Simulation summary

Sm<sub>2</sub>Pt<sub>2</sub>Sb (P4/mbm) / GGA-PBE / formation enthalpy -1.08 eV atom⁻¹
MgZnF<sub>4</sub> (I4<sub>1</sub>/a) / r2SCAN+rVV10 / net magnetic moment μ 0.00 μB per atom
Ag2MnGaTe4 (I-4) / r2SCAN meta-GGA / formation enthalpy -0.31 eV atom⁻¹
Sc<sub>2</sub>Co<sub>17</sub> (R-3m) / r2SCAN meta-GGA / volume per atom 12.1 Å3/atom
wurtzite LiF (P6<sub>3</sub>mc) / HSE06 hybrid DFT / calculated direct gap E<sub>g</sub>^dir 10.03 eV; vs experimental value: LiF (Fm-3m): band gap 14.2 eV
Li<sub>3</sub>InCl<sub>6</sub> (Fmmm) / r2SCAN+rVV10 / D<sub>calc</sub> 2.82 g/cm^3 / ΔE vs. competing phases 13 meV per atom / cohesive energy per atom 3.39 eV atom⁻¹
NiBeB2 (Amm2) / GGA-PBE / elastic shear modulus 73 GPa / E-modulus 195 GPa
CdRh<sub>2</sub>Se<sub>4</sub> (Fd-3m) / r2SCAN meta-GGA / ε<sub>∞</sub> (r2SCAN) 14.07
Hf<sub>2</sub>Rh<sub>2</sub>In (P4/mbm) / r2SCAN meta-GGA / D<sub>calc</sub> 12.27 g/cm^3 / ΔE vs. competing phases 27 meV per atom / cohesive energy per atom 5.98 eV atom⁻¹ / density of states at the Fermi energy 0.55 per eV per atom
Cs<sub>3</sub>LiPb<sub>5</sub> (I4mm) / r2SCAN meta-GGA / formation enthalpy -0.30 eV atom⁻¹
Be<sub>2</sub>BO<sub>2</sub>N (R3m) / GGA-PBE / net magnetic moment μ 0.00 μB per atom
Cs<sub>2</sub>InPb<sub>4</sub> (I422) / r2SCAN meta-GGA / formation enthalpy -0.26 eV atom⁻¹
K<sub>2</sub>CuTaS<sub>4</sub> (Fddd) / r2SCAN meta-GGA / calculated bandgap energy 2.60 eV
CaLaNiO4 (I4mm) / r2SCAN+U (remark: the magnetic order is undecided) / largest local moment 1.15 Bohr magnetons / magnetic polarization J 0.13 T / unsigned degree of spin polarisation at E<sub>F</sub> 100 % / ferromagnetic stabilization energy relative to the lowest competing magnetic order 1 meV per magnetic atom
Be<sub>2</sub>OF<sub>2</sub> (P-6m2) / HSE06 hybrid DFT / calculated direct gap E<sub>g</sub>^dir 9.85 eV
ZrIr3B (Pm-3m) / r2SCAN meta-GGA / formation enthalpy -0.62 eV atom⁻¹